DFT (r2SCAN) gives CaSn2Te3 (Immm) a formation energy of -0.8 eV per atom. SCAN predicts that magnesium orthotitanate (P-3m1) (remark: doubtful: it includes the strain energy of another functional's geometry) has a formation energy of -3.1 eV per atom. When Mg2TiO4 (Fd-3m) is measured, the formation enthalpy is -2164 kJ/mol (298 K). r2SCAN+rVV10 gives VGaF3 (Pm-3m) a highest spin moment of any atom of 2.362 μ_B. r2SCAN+rVV10 gives HfSnPt2Se8 (P2/m) (-0.75% biaxial strain in the (001) plane) a strain energy per atom of 1.239 meV per atom and an average in-plane stress (tensile positive) of -1.074 GPa. DFT-PBEsol gives In3BN2As2 (Cm) an average volume per atom of 18 Å3/atom. DFT-PBEsol gives MnMoAs2 (Pmn2_1) (spins parallel) a highest spin moment of any atom of 2.618 μ_B, a density of electronic states g(E) within roughly 0.4 eV on either side of the Fermi level of 0.533 states/eV per atom and a spin polarisation of the electronic states near the Fermi level of -7.46 %. DFT (r2SCAN) predicts that MnRu4Si3 (I4/mmm) has a net magnetic moment μ of 0.0 μB per atom. GLLB-SC predicts that InGa5P2As4 (Pm) (+2.4% biaxial strain in the (001) plane, other dimensions held) has a calculated energy gap of 0.7 eV. hybrid DFT (HSE06) gives ZnHg2SSe2 (Cmc2_1) a calculated E_g (direct) of 0.829 eV and a hole conductivity effective mass (directional harmonic mean) of 0.179 m₀. DFT (r2SCAN) predicts that Ru2AgCu5 (P3m1) (+1.5% uniaxial strain along [0001]) has a unit-cell edge length a of 2.622 Å, a cell length c of 17.55 Å, a theoretical density of 9.974 g/cc, an average distance from each atom to its closest neighbor of 2.578 Å, a shortest Ru–neighbor distance in the first coordination shell of 2.622 Å and a maximum distance from Ru to its first-shell neighbors of 2.947 Å. MACE-MPA-0+D3(BJ) (machine-learned potential) gives LiZrRhSi (F-43m) a v_L (polycrystal) of 7.026 km s⁻¹, a shear sound speed (polycrystalline) of 3.566 km s⁻¹ and a Debye temperature derived from elastic moduli of 491.4 K. GW (G0W0 from HSE06) predicts that RbLiCuAs (P2_1/m) (+2% biaxial strain in the (001) plane) has a calculated E_g (direct) of 1.708 eV. vdW-DF-cx gives Sc4PtCu2Ga (R-3m) (remark: doubtful: it includes the strain energy of another functional's geometry) a formation energy of -0.7 eV per atom. DFT-PBEsol predicts that TiPtGe (P4/nmm) has a density of electronic states g(E) within roughly 0.2 eV on either side of the Fermi level of 0.293 states/eV per atom. rev-vdW-DF2 predicts that antimony(III) telluride (P2_1/m) (remark: doubtful: the gap is so narrow that the bands may be crossed or inverted) has a calculated energy gap of 0.1 eV. In experiments on Sb2Te3 (R-3m), the band gap is 0.3 eV (300 K). SOGGA gives Pr2Fe2O3Se2 (I4/mmm) a net magnetic moment μ of 1.2 μB per atom. N12 gives Zr3NbIn2C2 (P3m1) a density of electronic states g(E) within roughly 0.2 eV on either side of the Fermi level of 0.353 states/eV per atom. r2SCAN+D3(BJ) gives C9H9NO2 (P-1) (-2.4% biaxial strain in the (001) plane) (remark: doubtful) a hole conductivity effective mass (directional harmonic mean) of 6.781 m₀. DFT (r2SCAN) predicts that tetragonal CsO2 (I4/mmm) (-1.2% biaxial strain in the (001) plane) has a wavenumber of the lowest-lying optical phonon at the Brillouin zone centre (negative if imaginary) of 147.9 cm^-1. DFT (r2SCAN) gives SrMg2O3 (Immm) (on the lattice of BaMg2O3) a hole conductivity effective mass (directional harmonic mean) of 0.947 m₀. HSE06+D3 gives Zr2Pt3SSe9 (Cm) a mean distance d_avg of the 6 nearest atoms from the Zr site of 2.654 Å. TASK gives AlBN2 (R3m) (on the lattice of GaBN2) (remark: doubtful) a hole conductivity effective mass (directional harmonic mean) of 0.623 m₀. hybrid DFT (HSE06) gives FePd7 (Fm-3m) a net magnetic moment μ of 0.7 μB per atom. LAK gives delafossite cuprous aluminate (R-3m) (+1% uniaxial strain along [0001]) an average volume per atom of 10 Å3/atom. In experiments on unstrained CuAlO2 (R-3m), the volume is 10.04 Å³/atom (diffraction). DFT (LDA) gives SnPb4S3Se2 (I4/mmm) an average volume per atom of 26 Å3/atom. DFT (r2SCAN) gives Ge7Si4C3 (R3m) (+2.4% biaxial strain in the (0001) plane) a unit-cell edge length a of 3.728 Å, a cell length c of 62.43 Å, a theoretical density of 4.353 g/cc, an average distance from each atom to its closest neighbor of 2.144 Å, a shortest Si–neighbor distance in the first coordination shell of 1.884 Å and a maximum distance from Si to its first-shell neighbors of 2.398 Å. DFT (r2SCAN) predicts that TiVMn4 (P-3m1) (on the lattice of TiNbMn4) has a density of electronic states g(E) within roughly 0.4 eV on either side of the Fermi level of 1.377 states/eV per atom. DFT (r2SCAN) gives Mg4Zn4Se7Te (P3m1) a formation energy of -1.1 eV per atom. DFT-PBEsol predicts that NaTiTa2O6 (Fm-3m) has a density of electronic states g(E) within roughly 0.2 eV on either side of the Fermi level of 0.404 states/eV per atom, a spin polarisation of the electronic states near the Fermi level of 61.18 % and a highest spin moment of any atom of 1.784 μ_B. PBEsol+D3 gives Rb2AgAuCl5F (Fmm2) a formation energy of -1.3 eV per atom. DFT (r2SCAN) gives BiSnPS6 (R3) a unit-cell edge length a of 6.277 Å, a cell length c of 17.85 Å, a theoretical density of 4.508 g/cc and an average distance from each atom to its closest neighbor of 2.358 Å. hybrid DFT (HSE06) predicts that Ga2TeSe4 (I4/m) (+2% uniaxial strain along [001]) has a calculated E_g (direct) of 2.497 eV, a hole conductivity effective mass (directional harmonic mean) of 1.359 m₀, a strain energy per atom of 2.443 meV per atom and an axial stress under uniaxial loading (tensile positive) of 1.534 GPa.